DFT results

- AuPd₂Zr (#139), pressurized to 20 GPa: r2SCAN calculated band gap 0.00 eV
- InLuS₂ (#160), using the LuInSe₂ cell parameters: HSE06 calculated band gap 1.80 eV
- 3C-SiC, under biaxial strain of +1% in the (110) plane: HSEsol calculated band gap 2.09 eV [experiment: unstrained SiC (β (cubic, diamond-type), F-43m): band gap = 2.2 eV]
- Zn₃Hg₂Se₄Te (#160), pressurized to 8 GPa: r2SCANh calculated band gap 0.82 eV
- Sc₂B (#166), using the Y₂B cell parameters: r2SCAN calculated band gap 0.00 eV
- MoZr₂HfN₄ (#139): HSE06 calculated band gap 0.00 eV
- In2GaAlAs4 (Cm): PBEsol (remark: doubtful: the gap is so narrow that the bands may be crossed or inverted) calculated band gap 0.12 eV
- W, uniaxial strain ∥ [111]: -0.5%: r2SCAN calculated band gap 0.00 eV [experiment: unstrained W (Im-3m): band gap = 0 eV (a metal, no gap)]
- AlRbSe₂ (#140): r2SCAN calculated band gap 3.58 eV
- BeTe (#216): OFR2 calculated band gap 2.14 eV [experiment: band gap = 2.8 eV (zinc blende, 300 K, indirect, optical reflection)]
- CdSrF₄ (#88): HSE06 calculated band gap 6.55 eV
- Ga3AlN4 (R3m): PBE0 calculated band gap 4.16 eV [experiment: Al0.25Ga0.75N (alloy): optical gap = 4.2 eV (film, nanostructure, 10 K, approximate absorption edge, waveguide layer in GaN quantum dot heterostructure, photoluminescence excitation)]